{"compound": "NaMg4TlGa2", "space_group": "I4/mcm", "method": "r2SCAN", "mean atomic volume [A^3/atom]": 22.3}
{"compound": "tetragonal InSn2Cl5", "space_group": "I4/mcm", "method": "r2SCAN", "mean atomic volume [A^3/atom]": 28.5}
{"compound": "Mg2PdIn2", "space_group": "P4mm", "method": "r2SCAN+rVV10", "mean atomic volume [A^3/atom]": 20.2}
{"compound": "hexagonal SrZnOSe", "space_group": "P63mc", "method": "r2SCAN", "mean atomic volume [A^3/atom]": 20.7}
{"compound": "K2Ta3Br9", "space_group": "C2/m", "method": "r2SCAN+rVV10", "mean atomic volume [A^3/atom]": 28.7}
{"compound": "rhombohedral Zn2SnGeO6", "space_group": "R3", "method": "r2SCAN", "mean atomic volume [A^3/atom]": 10.6}
{"compound": "CsSnCl3", "space_group": "R-3c", "method": "r2SCAN+rVV10", "mean atomic volume [A^3/atom]": 33.4, "experiment": "CsSnCl3 (Pm-3m): volume = 33.35 Å³/atom (diffraction)"}
{"compound": "Y2CBr2", "space_group": "P-3m1", "method": "r2SCAN+rVV10", "mean atomic volume [A^3/atom]": 23.7}
{"compound": "cubic ScRu3C", "space_group": "Pm-3m", "method": "r2SCAN+rVV10", "mean atomic volume [A^3/atom]": 13.2}
{"compound": "In4SnTeI4", "space_group": "I4", "method": "r2SCAN+rVV10", "mean atomic volume [A^3/atom]": 39.1}
{"compound": "rhombohedral Zn2GaSbO6", "space_group": "R3", "method": "r2SCAN", "mean atomic volume [A^3/atom]": 10.7}
{"compound": "trigonal Cd2OBr2", "space_group": "P3m1", "method": "r2SCAN+rVV10", "mean atomic volume [A^3/atom]": 23.1}
{"compound": "BaGa2Te4", "space_group": "Cccm", "method": "r2SCAN", "mean atomic volume [A^3/atom]": 36.0}
{"compound": "monoclinic In2Sn17", "space_group": "C2", "method": "r2SCAN+rVV10", "mean atomic volume [A^3/atom]": 36.1}
{"compound": "orthorhombic germanium(II) sulfide (GeS)", "space_group": "Imm2", "method": "r2SCAN+D4", "mean atomic volume [A^3/atom]": 26.3, "experiment": "GeS (Pnma): volume = 20.48 Å³/atom (diffraction)"}
{"compound": "CeRh3B", "space_group": "Pm-3m", "method": "PBEsol", "mean atomic volume [A^3/atom]": 14.6, "experiment": "volume = 14.56 Å³/atom (diffraction)"}